{"compound": "LiAgScAlS4", "space_group": "I-4", "method": "HSE06", "density [g/cm³]": 2.965, "mean distance to the nearest neighbour [Å]": 2.347, "lattice constant a [Å]": 5.717, "lattice constant c [Å]": 10.80, "mean distance from the Sc site to its 4 nearest neighbours [Å]": 2.449}
{"compound": "SnSi5N8", "space_group": "I-4", "method": "PBEsol", "density [g/cm³]": 4.218, "mean distance to the nearest neighbour [Å]": 1.757, "lattice constant a [Å]": 6.608, "lattice constant c [Å]": 6.693, "mean distance from the Sn site to its 4 nearest neighbours [Å]": 1.981}
{"compound": "Co10RhRu5", "space_group": "C222", "method": "PBEsol", "density [g/cm³]": 10.96, "mean distance to the nearest neighbour [Å]": 2.481, "lattice constant a [Å]": 5.033, "lattice constant b [Å]": 14.33, "lattice constant c [Å]": 5.033, "mean distance from the Ru site to its 12 nearest neighbours [Å]": 2.526}
{"compound": "Cu3SbTe4", "space_group": "P-43m", "method": "r2SCAN", "density [g/cm³]": 6.115, "mean distance to the nearest neighbour [Å]": 2.599, "lattice constant a [Å]": 6.068, "mean distance from the Sb site to its 4 nearest neighbours [Å]": 2.844}
{"compound": "SnSiC2", "space_group": "R3m", "method": "r²SCAN+rVV10", "density [g/cm³]": 5.219, "mean distance to the nearest neighbour [Å]": 1.822, "lattice constant a [Å]": 3.309, "lattice constant c [Å]": 17.19, "mean distance from the Sn site to its 3 nearest neighbours [Å]": 2.127}
{"compound": "HgCdSe2", "space_group": "P3m1", "method": "r2SCAN", "density [g/cm³]": 6.667, "mean distance to the nearest neighbour [Å]": 2.667, "lattice constant a [Å]": 4.362, "lattice constant c [Å]": 28.47, "mean distance from the Hg site to its 4 nearest neighbours [Å]": 2.679}
{"compound": "Ag2BeGeTe4", "space_group": "Ama2", "method": "r2SCAN", "density [g/cm³]": 5.777, "mean distance to the nearest neighbour [Å]": 2.567, "lattice constant a [Å]": 8.786, "lattice constant b [Å]": 8.865, "lattice constant c [Å]": 11.92, "mean distance from the Ge site to its 4 nearest neighbours [Å]": 2.641}
{"compound": "Al5CuIrMo", "space_group": "P3m1", "method": "r2SCAN", "density [g/cm³]": 6.682, "mean distance to the nearest neighbour [Å]": 2.530, "lattice constant a [Å]": 4.201, "lattice constant c [Å]": 7.911, "mean distance from the Mo site to its 14 nearest neighbours [Å]": 2.823}
{"compound": "AlHg2RbTe4", "space_group": "I222", "method": "r2SCAN", "density [g/cm³]": 5.576, "mean distance to the nearest neighbour [Å]": 2.799, "lattice constant a [Å]": 7.242, "lattice constant b [Å]": 8.887, "lattice constant c [Å]": 9.476, "mean distance from the Al site to its 4 nearest neighbours [Å]": 2.638}
{"compound": "Ca2Ta2O7", "space_group": "Fd-3m", "system": "-0.5% uniaxial strain along [110]", "method": "HSE06", "density [g/cm³]": 6.485, "mean distance to the nearest neighbour [Å]": 2.048, "shortest distance from O to its first shell of neighbours [Å]": 1.966, "longest distance from O to its first shell of neighbours [Å]": 2.261, "mean transverse strain [%]": 0.114}
{"compound": "Sn2WS4Se2", "space_group": "P1", "system": "Cm-ordered", "method": "r²SCAN+rVV10", "density [g/cm³]": 5.602, "mean distance to the nearest neighbour [Å]": 2.486}
{"compound": "Sr2NiReO6", "space_group": "I4/m", "method": "r2SCAN", "density [g/cm³]": 7.031, "mean distance to the nearest neighbour [Å]": 2.072, "lattice constant a [Å]": 5.514, "lattice constant c [Å]": 8.019, "mean distance from the Ni site to its 6 nearest neighbours [Å]": 2.035, "expt.": "a = 5.545, c = 7.918 Å (neutron diffraction)"}
{"compound": "BaSrNiSbO6", "space_group": "F-43m", "system": "-2% biaxial strain in the (001) plane", "method": "r2SCAN", "density [g/cm³]": 6.832, "mean distance to the nearest neighbour [Å]": 2.103, "shortest distance from Sr to its first shell of neighbours [Å]": 2.748, "longest distance from Sr to its first shell of neighbours [Å]": 2.801, "strain normal to the (001) plane [%]": 1.782}
{"compound": "cubic zirconium(IV) oxide", "space_group": "Fm-3m", "method": "PBEsol", "density [g/cm³]": 6.290, "mean distance to the nearest neighbour [Å]": 2.194, "lattice constant a [Å]": 5.067, "mean distance from the Zr site to its 8 nearest neighbours [Å]": 2.194, "expt.": "density 5.89 g/cm³ (cubic, single crystal), a = 5.11 Å (cubic)"}
{"compound": "Nb2WVO8", "space_group": "Cmmm", "method": "r2SCAN", "remark": "not the ground state", "density [g/cm³]": 6.721, "mean distance to the nearest neighbour [Å]": 1.960, "lattice constant a [Å]": 6.741, "lattice constant b [Å]": 6.814, "lattice constant c [Å]": 5.902, "mean distance from the V site to its 6 nearest neighbours [Å]": 2.034}
{"compound": "BaGe2", "space_group": "P-3m1", "method": "r2SCAN", "density [g/cm³]": 5.606, "mean distance to the nearest neighbour [Å]": 2.849, "lattice constant a [Å]": 4.244, "lattice constant c [Å]": 5.368, "mean distance from the Ge site to its 3 nearest neighbours [Å]": 2.620, "expt.": "BaGe2 (orthorhombic BaSi2 type, Pnma): density 5.14 g/cm³"}
{"compound": "Sc2AsSb", "space_group": "P4/mmm", "system": "P2/m order with 67% unlike pairs", "method": "r2SCAN", "density [g/cm³]": 5.143, "mean distance to the nearest neighbour [Å]": 2.848}
{"compound": "In", "space_group": "Fm-3m", "method": "r2SCAN", "density [g/cm³]": 7.228, "mean distance to the nearest neighbour [Å]": 3.341, "lattice constant a [Å]": 4.725, "shortest distance from In to another atom [Å]": 3.341, "expt.": "In (A6, I4/mmm): density 7.31 g/cm³ (298 K)"}
{"compound": "Zr3Ir2Cu", "space_group": "P4/mmm", "method": "r2SCAN", "density [g/cm³]": 11.31, "mean distance to the nearest neighbour [Å]": 2.842, "lattice constant a [Å]": 3.321, "lattice constant c [Å]": 9.608, "mean distance from the Ir site to its 14 nearest neighbours [Å]": 3.032}
{"compound": "C16H4F6P2S2", "space_group": "P-1", "method": "HSE06+D3", "density [g/cm³]": 1.887, "mean distance to the nearest neighbour [Å]": 1.337, "lattice constant a [Å]": 3.924, "lattice constant b [Å]": 6.175, "lattice constant c [Å]": 16.13, "mean distance from the P site to its 2 nearest neighbours [Å]": 1.738}
{"compound": "SnIn4Au3", "space_group": "P4mm", "method": "r2SCAN", "density [g/cm³]": 10.73, "mean distance to the nearest neighbour [Å]": 3.016, "lattice constant a [Å]": 3.559, "lattice constant c [Å]": 14.28, "mean distance from the Au site to its first shell of neighbours [Å]": 3.072}
{"compound": "FeCsF6", "space_group": "R-3m", "method": "r2SCAN", "density [g/cm³]": 3.704, "lattice constant a [Å]": 7.780, "lattice constant c [Å]": 7.769}
{"compound": "Ga5N3O3", "space_group": "Pmm2", "method": "r2SCAN", "density [g/cm³]": 5.336, "mean distance to the nearest neighbour [Å]": 1.872, "lattice constant a [Å]": 3.170, "lattice constant b [Å]": 9.563, "lattice constant c [Å]": 4.503, "mean distance from the Ga site to its 4 nearest neighbours [Å]": 1.915}
{"compound": "Au2Mg2SrSi2", "space_group": "R-3m", "method": "r2SCAN", "density [g/cm³]": 6.733, "mean distance to the nearest neighbour [Å]": 2.737, "lattice constant a [Å]": 4.390, "lattice constant c [Å]": 25.99, "mean distance from the Si site to its 10 nearest neighbours [Å]": 2.916}
{"compound": "TaAlW2Mo2", "space_group": "I4/mmm", "method": "r2SCAN", "density [g/cm³]": 13.34, "mean distance to the nearest neighbour [Å]": 2.730, "lattice constant a [Å]": 4.521, "lattice constant c [Å]": 18.70, "mean distance from the Al site to its 8 nearest neighbours [Å]": 2.736}
{"compound": "Hg4MgSe2Te3", "space_group": "I-4m2", "method": "PBEsol", "density [g/cm³]": 7.079, "mean distance to the nearest neighbour [Å]": 2.727, "lattice constant a [Å]": 4.511, "lattice constant c [Å]": 31.52, "mean distance from the Mg site to its 4 nearest neighbours [Å]": 2.776}
{"compound": "InYPo2", "space_group": "R-3m", "method": "PBEsol", "density [g/cm³]": 7.562, "mean distance to the nearest neighbour [Å]": 3.203, "lattice constant a [Å]": 4.413, "lattice constant c [Å]": 24.29, "mean distance from the In site to its 6 nearest neighbours [Å]": 3.363}
{"compound": "C4Te6", "space_group": "P2_1/c", "method": "rVV10", "density [g/cm³]": 4.885, "mean distance to the nearest neighbour [Å]": 1.939, "lattice constant c [Å]": 11.42, "β of the conventional cell [°]": 104.1, "mean distance from the Te site to its first shell of neighbours [Å]": 2.110}
{"compound": "NiGe2", "space_group": "C2/m", "method": "PBEsol", "density [g/cm³]": 7.629, "mean distance to the nearest neighbour [Å]": 2.422, "lattice constant a [Å]": 8.331, "lattice constant b [Å]": 3.634, "lattice constant c [Å]": 6.892, "β of the conventional cell [°]": 121.7}
{"compound": "Li2RbTlTe2", "space_group": "P4mm", "method": "PBEsol", "density [g/cm³]": 5.171, "mean distance to the nearest neighbour [Å]": 3.004, "lattice constant a [Å]": 4.773, "lattice constant c [Å]": 7.879, "mean distance from the Tl site to its 14 nearest neighbours [Å]": 3.747}
{"compound": "CoRh2Si", "space_group": "I4/mmm", "method": "PBEsol", "density [g/cm³]": 9.882, "mean distance to the nearest neighbour [Å]": 2.542, "lattice constant a [Å]": 3.846, "lattice constant c [Å]": 6.652, "mean distance from the Si site to its 12 nearest neighbours [Å]": 2.602}
{"compound": "MnRhPd6", "space_group": "P4/mmm", "method": "PBEsol", "remark": "doubtful", "density [g/cm³]": 11.50, "mean distance to the nearest neighbour [Å]": 2.721, "lattice constant a [Å]": 5.452, "lattice constant c [Å]": 3.870, "mean distance from the Mn site to its 12 nearest neighbours [Å]": 2.726}